First-principles data

Q: What does GGA-PBEsol give for Si substituting for Sb (site 1 of 2) in a sheet of GeSb2Te4 (1 in 8)?
A: The unit-cell edge length a is 4.154 angstrom, the geometric thickness (center to center of the outermost atoms) is 11.00 angstrom, the ⟨d⟩ from the doped site to its 6 NNs is 2.905 angstrom and the relative change in area per atom is -1.701 %.

Experiment gives TiSe (Pnma) a = 6.462, b = 3.494, c = 6.222 Å (X-ray diffraction, on the paper's own axes).
Task: estimate the GGA-PBEsol result for TiSe (Pnma).
Answer: unit-cell edge length a 6.396 angstrom, b 3.409 angstrom, lattice constant c 6.174 angstrom, D_calc 6.259 g/cc, mean nearest-neighbour distance 2.511 angstrom and shortest interatomic distance d_min 2.511 angstrom

Q: What does GGA-PBE give for ordered Ga₀.₅Al₀.₅N (P3m1, #156)?
A: The unit-cell edge length a is 3.173 angstrom, the lattice constant c is 10.28 angstrom, the D_calc is 4.624 g/cc, the mean nearest-neighbour distance is 1.925 angstrom and the shortest interatomic distance d_min is 1.908 angstrom.

In experiments on Ni (Fm-3m), a = 3.52 Å.
Task: estimate the GGA-PBEsol result for nickel.
Answer: unit-cell edge length a 3.462 angstrom

Q: What does GGA-PBE give for Ba₂HfZrO₆ (Fm3̄m, #225)?
A: The unit-cell edge length a is 8.437 angstrom.

Task: estimate the GGA-PBEsol result for SiC₃ (R3m, #160).
Answer: unit-cell edge length a 2.818 angstrom, lattice constant c 14.03 angstrom, D_calc 3.312 g/cc, mean nearest-neighbour distance 1.638 angstrom and shortest interatomic distance d_min 1.530 angstrom

Q: What does r²SCAN give for Ge substituting for Si (next to 3 Hf, 2 Si and 4 Ti) in HfTiSi2 (Pmn21) (1 in 16)?
A: The unit-cell edge length a is 3.704 angstrom, the b is 6.698 angstrom, the lattice constant c is 5.132 angstrom, the ⟨d⟩ from the doped site to its 9 NNs is 2.662 angstrom and the relative change in volume per atom is 0.454 %.

Task: estimate the GGA-PBEsol result for Ni2Cu5 (C2/m).
Answer: unit-cell edge length a 8.273 angstrom, b 2.496 angstrom, lattice constant c 7.481 angstrom, D_calc 9.399 g/cc, mean nearest-neighbour distance 2.478 angstrom and angle between the a and c axes of the conventional cell 95.68 deg

As measured, RhSn (P213) has a = 5.134 Å (cubic chiral B20 (FeSi type)).
Task: estimate the GGA-PBEsol result for RhSn (P213).
Answer: unit-cell edge length a 5.127 angstrom, D_calc 10.92 g/cc, mean nearest-neighbour distance 2.685 angstrom and shortest interatomic distance d_min 2.685 angstrom

Task: estimate the GGA-PBE result for a Ni atom occupying a Pd lattice site (Ni_Pd) in iron palladium (R3̄m, #166) (1 out of 16).
Answer: unit-cell edge length a 2.703 angstrom, lattice constant c 13.02 angstrom, ⟨d⟩ from the doped site to its 12 NNs 2.647 angstrom and relative change in volume per atom -1.090 %

Q: What does GGA-PBE give for In₂GaAs₃ (F222, #22)?
A: The unit-cell edge length a is 6.033 angstrom, the b is 6.034 angstrom, the lattice constant c is 18.21 angstrom, the D_calc is 5.251 g/cc, the mean nearest-neighbour distance is 2.597 angstrom and the mean interatomic distance between gallium and its 4 nearest neighbouring atoms is 2.535 angstrom.

Task: estimate the GGA-PBEsol result for Sb substituting for Se (site 3 of 5) in a sheet of Sn3SSe5 (1 in 15).
Answer: unit-cell edge length a 3.775 angstrom, b 19.64 angstrom, geometric thickness (center to center of the outermost atoms) 3.566 angstrom, ⟨d⟩ from the doped site to its 3 NNs 2.895 angstrom and relative change in area per atom -0.170 %

Task: estimate the GGA-PBE result for a Sn atom occupying an As lattice site (Sn_As) in ilmenite-type lithium metaarsenate (25% Sn-doped).
Answer: unit-cell edge length a 5.019 angstrom, lattice constant c 14.60 angstrom, ⟨d⟩ from the doped site to its 6 NNs 2.065 angstrom and relative change in volume per atom 5.950 %

Task: estimate the GGA-PBEsol result for Co at a substitutional site (Co_Cu) in copper (1 out of 27) (remark: doubtful: the cell may not be fully relaxed).
Answer: unit-cell edge length a 3.553 angstrom, ⟨d⟩ from the doped site to its 12 NNs 2.501 angstrom and relative change in volume per atom -0.498 %

Q: What does PBE+D3(BJ) give for Ta₂ZnS₄ (P3̄m1, #164)?
A: The unit-cell edge length a is 3.361 angstrom, the lattice constant c is 12.05 angstrom, the D_calc is 7.825 g/cc, the mean nearest-neighbour distance is 2.473 angstrom and the average layer-to-layer distance is 12.05 angstrom.

Task: estimate the GGA-PBEsol result for PbMgSSe (R3m, #160).
Answer: unit-cell edge length a 3.983 angstrom, lattice constant c 19.98 angstrom, D_calc 6.214 g/cc, mean nearest-neighbour distance 2.760 angstrom and shortest interatomic distance d_min 2.645 angstrom

Q: What does GGA-PBEsol give for sodium chromium oxide (C2/m, #12)?
A: The unit-cell edge length a is 5.045 angstrom, the b is 2.981 angstrom and the lattice constant c is 5.593 angstrom.

Q: What does GGA-PBEsol give for Au substituting for Co in CoAl6 (I4/mmm) (1 in 5)?
A: The unit-cell edge length a is 2.807 angstrom, the lattice constant c is 26.75 angstrom, the ⟨d⟩ from the doped site to its 8 NNs is 2.606 angstrom and the relative change in volume per atom is 1.883 %.

Q: What does GGA-PBEsol give for a Ga atom occupying an Al lattice site (Ga_Al) in ZnAl₂ (Immm, #71) (1 out of 18)?
A: The unit-cell edge length a is 2.817 angstrom, the b is 3.955 angstrom, the lattice constant c is 8.463 angstrom, the ⟨d⟩ from the doped site to its 12 NNs is 2.822 angstrom and the relative change in volume per atom is 0.040 %.

As measured, LiTaO3 (R3c) has a = 5.154, c = 13.784 Å (298 K, melt Ta/Li ratio 1.000) and a density of 7.45 g/cm³ (trigonal, single crystal, 298 K).
Q: What does GGA-PBE give for ferroelectric lithium metatantalate (R3c, #161)?
A: The unit-cell edge length a is 5.192 angstrom, the lattice constant c is 13.92 angstrom, the D_calc is 7.232 g/cc, the mean nearest-neighbour distance is 1.952 angstrom and the mean interatomic distance between tantalum and its 6 nearest neighbouring atoms is 2.007 angstrom.

Task: estimate the GGA-PBE result for ordered Hf₀.₅Zr₀.₅N (P6̄m2, #187).
Answer: unit-cell edge length a 3.171 angstrom and lattice constant c 5.469 angstrom

Task: estimate the GGA-PBE result for a Bi atom occupying a Co lattice site (Bi_Co) in delafossite PtCoO₂ (1 out of 7).
Answer: unit-cell edge length a 2.939 angstrom, lattice constant c 18.13 angstrom, ⟨d⟩ from the doped site to its 6 NNs 2.242 angstrom and relative change in volume per atom 7.440 %

Q: What does GGA-PBE give for F substituting for O in LaZnSbO (P4/nmm) (1 in 8)?
A: The unit-cell edge length a is 4.292 angstrom, the lattice constant c is 9.370 angstrom, the ⟨d⟩ from the doped site to its 4 NNs is 2.555 angstrom and the relative change in volume per atom is -0.761 %.

Q: What does GGA-PBE give for PtNiSi₂ (Pmc2₁, #26)?
A: The unit-cell edge length a is 3.472 angstrom, the b is 5.862 angstrom, the lattice constant c is 5.410 angstrom, the D_calc is 9.349 g/cc, the mean nearest-neighbour distance is 2.339 angstrom and the shortest interatomic distance d_min is 2.318 angstrom.

Q: What does GGA-PBEsol give for a C atom occupying a N lattice site (C_N) in InGaAl₂N₄ (P4̄2m, #111) (1 out of 16)?
A: The unit-cell edge length a is 4.572 angstrom, the lattice constant c is 4.565 angstrom, the ⟨d⟩ from the doped site to its 4 NNs is 2.027 angstrom and the relative change in volume per atom is 0.864 %.

Task: estimate the LDA result for Zr₂O₂STe (P2₁, #4).
Answer: unit-cell edge length a 5.810 angstrom, b 5.791 angstrom, lattice constant c 5.845 angstrom, D_calc 6.322 g/cc, mean nearest-neighbour distance 2.283 angstrom and angle between the a and c axes of the conventional cell 91.95 deg

Task: estimate the PBE+D3(BJ) result for an As atom occupying a Se lattice site (As_Se) in In₄TeSeS₂ (P3m1, #156) (1 out of 4).
Answer: unit-cell edge length a 4.058 angstrom, lattice constant c 16.36 angstrom, ⟨d⟩ from the doped site to its 3 NNs 2.609 angstrom and relative change in volume per atom -0.740 %

Task: estimate the GGA-PBE result for an As atom occupying a Se lattice site (As_Se) in ordered PbS₀.₅Se₀.₅ (Pm, #6) (25% As-doped).
Answer: unit-cell edge length a 4.313 angstrom, b 4.302 angstrom, lattice constant c 6.074 angstrom, ⟨d⟩ from the doped site to its 6 NNs 2.998 angstrom and relative change in volume per atom -2.178 %

Task: estimate the GGA-PBE result for TaNbC (C2/m, #12) (biaxially strained by +1.5% in the (112̄0) plane).
Answer: unit-cell edge length a 5.505 angstrom, b 3.103 angstrom and lattice constant c 10.09 angstrom

Task: estimate the PBE+D3(BJ) result for an Al atom occupying a Pt lattice site (Al_Pt) (next to 6 Se) in Pt₃S₂Se₄ (P3̄m1, #164) (1 out of 12).
Answer: unit-cell edge length a 3.690 angstrom, lattice constant c 14.47 angstrom, ⟨d⟩ from the doped site to its 6 NNs 2.530 angstrom and relative change in volume per atom 0.545 %

In experiments on HfO2 (tetragonal, P42/nmc), the density is 10.01 g/cm³ (theoretical density).
Task: estimate the r²SCAN result for hafnium(IV) oxide (C2/m, #12).
Answer: unit-cell edge length a 13.07 angstrom, b 3.950 angstrom, lattice constant c 6.961 angstrom, D_calc 8.138 g/cc, mean nearest-neighbour distance 1.984 angstrom and angle between the a and c axes of the conventional cell 107.1 deg

Q: What does GGA-PBE give for a C atom occupying a N lattice site (C_N) in zinc-blende gallium mononitride (F4̄3m, #216) (1 out of 16)?
A: The unit-cell edge length a is 4.559 angstrom, the ⟨d⟩ from the doped site to its 4 NNs is 1.969 angstrom and the relative change in volume per atom is 0.666 %.